According to r²SCAN, Cd3Zn2Se5 in R3m has an average electron effective mass of 0.10 mₑ.
At the GGA-PBE level, Pt3IrSi4 in Pm, monoclinic (+1.5% biaxial strain in the (001) plane) shows a lattice parameter a of 5.636 Å, a unit-cell parameter b of 3.664 Å, a lattice constant c of 5.944 Å, a ρ of 12.04 g/cm3, an average nearest-neighbour interatomic distance of 2.430 Å and a minimum distance from Pt to its nearest neighbors of 2.419 Å.
At the AM05 level, theta-Al2O3 (+4.5% shear strain between [010] and [100]) shows an average electron effective mass of 0.38 mₑ.
At the GGA-PBE level, IrCoNiSi6 in Imm2, orthorhombic shows a formation energy of -0.46 eV atom⁻¹.
According to DFT-LDA, VN in P63mc (remark: doubtful: it includes the strain energy of another functional's geometry) has a formation energy of -1.15 eV atom⁻¹. Experiment gives VN (Fm-3m) a formation enthalpy of -217.2 kJ/mol (298 K).
According to GGA-PBE, RuSe2 in Pnnm, orthorhombic has a calculated band-gap energy of 0.61 eV. Measurements on RuSe2 (Pa-3) find a band gap of 0.76 eV (single crystal, optical absorption).
According to r²SCAN, an ultrathin sheet of WMo3S8 (+3% uniaxial strain along a shortest lattice vector) has a valence band maximum below the vacuum level of 5.96 eV.
At the DFT-LDA level, Hf3Ti4N7 in R-3m, rhombohedral shows a density of states within about 0.4 eV of the Fermi energy of 0.381 states/eV per atom.
At the DFT-LDA level, ZrVS4 in P-6m2, hexagonal shows a magnetic moment of 0.08 μ_B/atom.
According to HSE06@PBE, GaAl5P6 in P3m1, trigonal has a calculated band-gap energy of 2.44 eV.
According to r²SCAN, CsMnAlF6 in Imma, orthorhombic has a magnetic moment of 0.00 μ_B/atom.
According to GGA-PBEsol, beta-CoGa (-3% biaxial strain in the (001) plane) has a volume per atom of 11.3 Å³ per atom. In the lab, unstrained CoGa (Pm-3m) shows a volume of 11.98 Å³/atom (diffraction).
According to GGA-PBE, HfSiC2 in R3m, rhombohedral has a formation energy of -0.06 eV atom⁻¹.
At the GGA-PBEsol level, Hf4S5Te3 in Cm shows a mean bond length between the Hf site and its 6 nearest neighbours of 2.661 Å.
According to PET-MAD-S 1.6 (machine-learned potential), BiNbSe4 in Cmmm, orthorhombic has a volume per atom of 28.2 Å³ per atom.
At the GFN1-xTB (tight binding) level, MoSSe in P-3m1, trigonal (remark: doubtful: it relaxed to a cell whose proportions differ from the given one's by over 8%) shows a lowest ω_opt(Γ) (< 0 if imaginary) of 18.67 1/cm.
According to GW (G₀W₀@PBEsol), TiGeO4 in Cmmm, orthorhombic has a calculated band-gap energy of 2.89 eV.
At the PET-OMAD-S (machine-learned potential) level, MgCdTe2 in P4/mmm (-0.5% uniaxial strain along [001]) shows a lowest ω_opt(Γ) (< 0 if imaginary) of 25.29 1/cm.
At the GGA-PBE level, TiZr2Al in R-3m, rhombohedral (-0.8% uniaxial strain along [11-20]) shows a magnetic moment of 0.00 μ_B/atom.
At the GGA-PBE level, HfTaNb2Si4 in Pmmm (at 10 GPa) shows a density of states within about 0.2 eV of the Fermi energy of 0.458 states/eV per atom.
According to r²SCAN, HfZrCN in P1, triclinic (remark: doubtful: it includes the strain energy of another functional's geometry) has an energy per atom referenced to the Pmm2 atomic arrangement of -0.514 meV/atom.
According to GGA-PBEsol, Hf3VO8 in P-4m2, tetragonal (at 6 GPa) has a highest spin moment of any atom of 1.051 Bohr magnetons.
At the PET-MAD-S 1.6+D3(BJ) (machine-learned potential) level, Li4AsH in I41/a, tetragonal (-1.5% uniaxial strain along [001]) shows a volume per atom of 14.6 Å³ per atom.
At the PET-OMAD-S+D3(BJ) (machine-learned potential) level, γ-GaSe in R3m (-1% biaxial strain in the (0001) plane) shows a volume per atom of 22.5 Å³ per atom. In experiments on unstrained GaSe (P63/mmc), the volume is 24.13 Å³/atom (diffraction).
At the GGA-PBE level, Pb2HfTiO6 in R3m, rhombohedral shows an average electron effective mass of 1.24 mₑ.
According to GGA-PBE, Ga3BAs4 in P-43m, cubic has a Voigt-Reuss-Hill Poisson ratio ν_VRH of 0.232, a Vickers hardness (empirical model) of 7.351 GPa, a speed of sound (longitudinal, polycrystalline) of 5.228 km/s, a vt (polycrystal) of 3.090 km/s and a θD from elastic constants of 368.5 K.
At the GGA-PBE level, Rb2SnBrClI4 in I4mm, tetragonal (on the lattice of Cs2SnBrClI4) (remark: doubtful) shows a direction-averaged hole mass mh (harmonic mean) of 0.963 mₑ.
According to GGA-PBE, PbGeTi2O6 in I4mm, tetragonal has a direction-averaged hole mass mh (harmonic mean) of 0.871 mₑ.
At the r2SCAN+rVV10 level, Pt4SSe4Te3 in Cm, monoclinic (remark: doubtful: it includes the strain energy of another functional's geometry) shows a formation energy of -0.41 eV atom⁻¹.
At the GGA-PBEsol level, an ultrathin sheet of Hf2ZrS6 (-0.75% biaxial strain in its plane) shows a direction-averaged hole mass mh (harmonic mean) of 0.235 mₑ, a strain energy Es of 1.502 meV/atom and an average in-plane stress (tensile positive) of -0.753 N/m.
At the PET-OMAD-S (machine-learned potential) level, PbTa2O6 in Pnma, orthorhombic (+0.8% uniaxial strain along [001]) shows a strain energy Es of 0.394 meV/atom and a σ_uniaxial (tensile > 0) of 1.177 GPa.
According to HSE, cubic Ag2O in Pn-3m, cubic has a calculated Eg^dir of 1.116 eV. Experiment gives it a band gap of 1.4 eV (direct, approximate).